Calculated properties

## B2N2Se (space group P21)
r2SCAN meta-GGA results
formation energy: -1.10 eV/atom

## AgAl2O4 (space group Pnnm)
r2SCAN meta-GGA results
largest atomic moment: 0.49 μB
magnetisation: 0.00 T
lead of parallel spins over the best other order: -22 meV per magnetic atom

## SiSe2 (silicon(IV) selenide) (space group P21/c)
the learned potential PET-MAD, at its own relaxed structure and not DFT's results
volume in a learned potential, at its own relaxed structure: 27.94 Å³ per atom
formation energy in a learned potential, at its own relaxed structures: -0.525 eV per atom
energy above rivals in a learned potential, at its own relaxed structures: 9 meV per atom
lab value: SiSe2 (Ibam): volume 28.28 Å³/atom (diffraction), formation enthalpy -180 kJ/mol (298 K, thermochemical tables)

## WRh2O6 (space group P42/mnm)
r²SCANh results
formation energy: -1.55 eV/atom

## n = 2 Ruddlesden–Popper Ti2Sr3O7
the RPA on formation and cohesion (on r²SCAN's orbitals) results
remark: from hcp Ti
formation energy by the RPA: -3.36 eV per atom

## VAsO4F (space group P212121)
r²SCAN+U+rVV10 results
volume: 13.4 Å³/atom

## Fe2ZnGeN4 (space group P2221)
r2SCAN meta-GGA results
net magnetic moment: 0.00 μB/atom

## TaMn3N4 (space group P-43m)
r2SCAN meta-GGA results
bulk modulus: 137 GPa

## Sm4Ba3O9 (space group C2/m)
r²SCANh results
remark: 4f moments left out
net magnetic moment: 0.00 μB/atom

## PtRh2Se5 (space group P-1)
r²SCAN+rVV10 results
density: 8.61 g/cm³
energy above competing phases: 29 meV/atom
states at Fermi level: 0.12 per eV per atom

## FeMnO3 (space group Cc)
r²SCAN with spin-orbit coupling in second variation results
remark: hardly tested for such a crystal
orbital moment of the most magnetic atom in r2SCAN: 0.016 μB

## V9InSn2 (space group P-3c1), (10-12) surface
DFT (PBEsol) results
work function: 4.14 eV

## CaMgFeTe3 (space group P21/m)
r2SCAN meta-GGA results
largest atomic moment: 3.37 μB
magnetisation: 0.00 T
size of the spin polarisation at Fermi level: 0.00 %
lead of parallel spins over the best other order: -120 meV per magnetic atom

## SiP2N4S (space group Pmmn)
r²SCAN+rVV10 results
formation energy: -0.37 eV/atom

## (10-13) BiSnHgAgSr2 surface (space group P3m1)
r²SCAN+rVV10 results
surface energy: 0.81 J/m2

## CBi (space group P-3m1), without spin polarization
r²SCAN+rVV10 results
formation energy: 0.04 eV/atom